| crystal | space group | system | functional | remark | result | experiment |
|---|---|---|---|---|---|---|
| Si4TaTi3 | Pmmm, orthorhombic | - | DFT (PBE) | - | density of states within about 0.2 eV of the Fermi level 0.575 states/eV per atom | - |
| AlGeHPb | P3m1, trigonal | - | RPBE | - | density of states within about 0.2 eV of the Fermi level 0.128 states/eV per atom | - |
| bcc W | - | - | WC | - | density of states within about 0.2 eV of the Fermi level 0.467 states/eV per atom; mean Fermi velocity 8.257 10⁵ m/s; Drude plasma energy (mean over directions) 7.842 eV; resistivity times mean free path, ρλ (mean over directions) 7.821 10⁻¹⁶ Ω m² | plasma energy 6.4 eV; W (Im-3m): product of resistivity and mean free path 10.1 10⁻¹⁶ Ω m² (film, by Fuchs' model, Fuchs-Sondheimer fit of resistivity against thickness) |
| Ge4NiPt2Zr | Pm, monoclinic | -1% strain applied along the [010] axis | DFT (PBE) | - | density of states within about 0.2 eV of the Fermi level 0.501 states/eV per atom; energy relative to the unstrained cell 0.410 meV/atom; uniaxial stress, positive in tension -0.827 GPa | - |
| AuIn3 | Immm, orthorhombic | - | DFT-LDA | - | density of states within about 0.2 eV of the Fermi level 0.393 states/eV per atom | - |
| wüstite (FeO) | - | +2.4% isotropic strain within the (111) plane | DFT (PBEsol) | - | density of states within about 0.2 eV of the Fermi level 0.625 states/eV per atom; mean Fermi velocity 3.040 10⁵ m/s; spin polarisation near the Fermi level -99.45 %; largest spin moment on one atom 3.543 μB; energy relative to the unstrained cell 6.404 meV/atom; mean in-plane stress, positive in tension 4.436 GPa | FeO (Fm-3m): ordered moment 4.03 μB (for Fe, for the composition Fe₀.₉₉O, at 8 K, by neutron diffraction, on a powder) |
| GeSeTh | I4/mmm, tetragonal | +1.2% strain applied along the [100] axis | SCAN | doubtful | density of states within about 0.2 eV of the Fermi level 0.145 states/eV per atom | - |
| ordered Hf0.6Zr0.4C | C2/m, monoclinic | - | WC | - | density of states within about 0.2 eV of the Fermi level 0.146 states/eV per atom | - |
| Au2Ti | I4/mmm, tetragonal | - | AM05 | - | density of states within about 0.2 eV of the Fermi level 0.704 states/eV per atom; mean Fermi velocity 1.636 10⁵ m/s; largest spin moment on one atom 0.000 μB | - |
| LuMg6Sc | P-6m2, hexagonal | [11-20], [0001] shear strain component = +3.6% | DFT (PBE) | - | density of states within about 0.2 eV of the Fermi level 0.861 states/eV per atom | - |
| C3GeSi4 | P-43m, cubic | -0.5% strain applied along the [111] axis | DFT (PBEsol) | doubtful | density of states within about 0.2 eV of the Fermi level 0.116 states/eV per atom | - |
| SSe5TiZr2 | Cm, monoclinic | +1% strain applied along the [010] axis | PBE+D3(BJ) | - | density of states within about 0.2 eV of the Fermi level 0.135 states/eV per atom; energy relative to the unstrained cell 0.642 meV/atom; uniaxial stress, positive in tension 1.015 GPa | - |
| FeRu | P4/mmm, tetragonal | -0.5% strain applied along the [100] axis | DFT (PBE) | doubtful | density of states within about 0.2 eV of the Fermi level 1.425 states/eV per atom; mean Fermi velocity 4.261 10⁵ m/s; energy relative to the unstrained cell 0.554 meV/atom; uniaxial stress, positive in tension -2.742 GPa | - |
| CsCl-type AlRh | - | under an applied pressure of 12 GPa | r2SCAN meta-GGA | - | density of states within about 0.2 eV of the Fermi level 0.215 states/eV per atom; mean Fermi velocity 6.571 10⁵ m/s; melting point 3292 K | AlRh (Pm-3m) at ambient pressure: melting point 2333 K (phase-diagram study by thermal analysis) |
| C2Co3Fe3Zn2 | P4mm, tetragonal | biaxially strained by +2% in the (001) plane, cell otherwise fixed | DFT (PBEsol) | - | density of states within about 0.2 eV of the Fermi level 0.792 states/eV per atom; spin polarisation near the Fermi level -68.25 %; largest spin moment on one atom 1.530 μB; energy relative to the unstrained cell 14.51 meV/atom; mean in-plane stress, positive in tension 10.63 GPa | - |
| NiPt2Ru | P4/mmm, tetragonal | - | DFT (PBEsol) | - | density of states within about 0.2 eV of the Fermi level 1.541 states/eV per atom; mean Fermi velocity 2.961 10⁵ m/s; Drude plasma energy (mean over directions) 6.913 eV; Drude plasma energy (in the basal plane) 6.979 eV; Drude plasma energy (along c) 6.777 eV; resistivity times mean free path, ρλ (mean over directions) 4.673 10⁻¹⁶ Ω m² | - |